Calculated properties

Crystal & Space group & System & Functional & Remark & Highest zone-center phonon frequency [cm-1] & observed \\
\hline
ZrTiS4 & P-3m1 & - & optB88-vdW & without LO-TO splitting & 359 & - \\
CCa$_{3}$S & Pm$\bar{3}$m & - & LDA & without LO-TO splitting & 415 & - \\
Ti2HfCN2 & I4mm & - & PET-MAD-S 1.6 (machine-learned potential) & without LO-TO splitting & 659 & - \\
SeTe$_{3}$W$_{2}$ & P3m1 & at 4.5 GPa & PET-OMAD-S+D3(BJ) (machine-learned potential) & without LO-TO splitting & 289 & - \\
AlN$_{2}$Sc & P4/mmm & - & LDA & without LO-TO splitting & 654 & - \\
Co$_{2}$HgTi & Fm$\bar{3}$m & - & PET-OMat-S (machine-learned potential) & without LO-TO splitting & 205 & - \\
ordered CdS$_{0.25}$Se$_{0.25}$Te$_{0.5}$ & Pm & biaxially strained by +3% in the (001) plane, cell otherwise fixed & PBEsol & without LO-TO splitting & 235 & - \\
2H delafossite AlCuO$_{2}$ & - & -4.5% uniaxial deformation along [0001] & optB88-vdW & without LO-TO splitting & 872 & unstrained AlCuO2 (delafossite, R-3m): highest zone-centre phonon = 767 cm⁻¹ (powder, Raman spectroscopy) \\